Simulation summary

1. Mo2GaC, (10-10) film, about 8 Å thick, with Al for the outermost Ga: HISS density of states within about 0.2 eV of the Fermi level 0.500 states/eV per atom
2. Al₂Ni₂Y [I4/mmm], (100) face, film 8.1 angstroms in thickness: LDA (remark: doubtful: it includes the strain energy of another functional's geometry) surface energy 1.75 J/m²
3. SnPd₇P₂ [Fmmm], (110) face, film 5.9 angstroms in thickness: PBEsol surface energy 1.33 J/m²
4. GeSi₂ [I4₁/amd], (110) face, H-terminated 9.6 Å slab: HSE06 ionization potential 5.35 eV
5. Rh₄Ru [I4/m], (001) face, film 5.7 angstroms in thickness: r²SCAN density of states within about 0.2 eV of the Fermi level 1.405 states/eV per atom
6. Mg2PdAu8 [C2/m], (001) surface, 18.6 Å film: PET-OMAD-S (machine-learned potential) surface energy 1.24 J/m²
7. ZnHf₂C [P6₃/mmc], (101̄0) face, film 8.4 angstroms in thickness: PBEsol theoretical band gap 0.00 eV
8. CoLuH₃ [Cmcm], (100) face, film 3.5 angstroms in thickness: PBEsol ionization potential 2.79 eV
9. Pd₉ZrY₂ [P4/mmm], neutral H interstitial, simulation box of 24 atoms: mTASK density of states within about 0.4 eV of the Fermi level 0.194 states/eV per atom
10. Zr₄O [R3̄], neutral O interstitial, simulation box of 30 atoms: r²SCAN density of states within about 0.4 eV of the Fermi level 0.557 states/eV per atom
11. Al₃GaIn₂Sb₆ [Pm], Ge-on-Sb substitution (site 4 of 6), sublattice concentration 1/24: HSE06 (remark: doubtful) substitution energy 1.07 eV
12. Sc₅Y₃N₈ [Pm], neutral antisite Y on the Sc sublattice (site 3 of 5), 32-atom cell, chemical potentials of the pure elements: SevenNet-0 (machine-learned potential) defect formation energy 0.58 eV
13. Ir₄In₂EuGe₄ [I4̄2m]: HSE06 (remark: doubtful) theoretical band gap 0.45 eV [experimental value: band gap 0.26 eV (optical)]
14. NbIr3Si2 [P4/mmm]: r²SCAN lattice constant a 2.856 Å, lattice constant c 10.28 Å, density 14.37 g/cm³, mean distance to the nearest neighbour 2.554 Å, mean distance from Si to its 8 nearest neighbours 2.530 Å
15. PtFeSc₂ [Fm3̄m], Ni-on-Fe substitution, sublattice concentration 1/8: vdW-DF2 (remark: doubtful: the run may have ended in a false, metastable or unconverged electronic or spin state) density of states within about 0.4 eV of the Fermi level 0.734 states/eV per atom, spin polarisation near the Fermi level -10.94 %, net spin moment of the cell 3.449 μB, largest spin moment on one atom 1.031 μB
16. ordered Mg₂.₅Zn₀.₅Cu₂ [P4/mmm]: optPBE-vdW density of states within about 0.2 eV of the Fermi level 0.313 states/eV per atom
17. CdAtCl [C2]: HSE06 mean electron mass 0.34 electron masses
18. Bi₂AuSr [P4/nmm], (100) face, film 9.5 angstroms in thickness: r²SCAN density of states within about 0.2 eV of the Fermi level 0.427 states/eV per atom
19. Pt6AuIn [P4/mmm]: r²SCAN lattice constant a 3.998 Å, lattice constant c 8.023 Å
20. InScK₂O₄ [P2/m], P-on-O substitution (next to 2 In and 1 Sc), sublattice concentration 1/16: PBEsol net spin moment of the cell 1 μB, largest spin moment on one atom 0.438 μB
21. RuMgO₃ [P6₃22]: N12 elastic constant C33 491.3 GPa, elastic constant C44 52.40 GPa, highest zone-centre vibration of the computed cell 671.6 cm⁻¹, Poisson's ratio (Hill average) 0.286, longitudinal speed of sound in a polycrystal 6.487 km/s, transverse speed of sound in a polycrystal 3.552 km/s
22. AlNiScN [P4/nmm], (100) face, film 8.3 angstroms in thickness: HSE06 density of states within about 0.2 eV of the Fermi level 0.338 states/eV per atom
23. ZnNb₂Hf₂ [I4/mmm]: PET-OMAD-S (machine-learned potential) shear modulus (Hill average) 33.98 GPa, Young's modulus (Hill average) 92.81 GPa, elastic constant C11 155.4 GPa, elastic constant C12 100.7 GPa, elastic constant C13 97.54 GPa, elastic constant C33 136.8 GPa
24. Cd₂BeSeTe₂ [Imm2]: SCAN theoretical smallest direct gap 1.165 eV
25. Sc3RhIn3Sn2 [P-62m]: r²SCAN lattice constant a 7.359 Å, lattice constant c 4.204 Å, density 6.903 g/cm³, mean distance to the nearest neighbour 2.803 Å, shortest distance between two atoms 2.744 Å
26. Ni₂Ti₃ [P4/mmm], (110) face, film 8.4 angstroms in thickness: HSEsol (remark: doubtful: it includes the strain energy of another functional's geometry) surface energy 1.72 J/m²
27. ordered Cs₀.₇₅Rb₀.₂₅Br [I4/mmm], neutral Rb interstitial, 32-atom cell, chemical potentials of the pure elements: r²SCAN+rVV10 defect formation energy 1.73 eV
28. LiNbIrAl [F-43m], (110) surface, 8.6 Å film: PBEsol work function 3.73 eV
29. InPdSr [Pnma], (001) face, film 8.5 angstroms in thickness: HSE06 theoretical band gap 0.00 eV
30. Sn₄Pt₃La₂Mg [C222], Zn-on-Sn substitution (site 3 of 3), sublattice concentration 1/12: HSE06 density of states within about 0.4 eV of the Fermi level 0.367 states/eV per atom
31. HfNi6Si6 [P6/mmm], (10-11) surface, 11.1 Å film: SOGGA (remark: doubtful: it includes the strain energy of another functional's geometry) surface energy 2.12 J/m²
32. Ca₂SrTe₃ [Immm], (001) face, film 13.6 angstroms in thickness: vdW-DF3-opt2 electron affinity 3.29 eV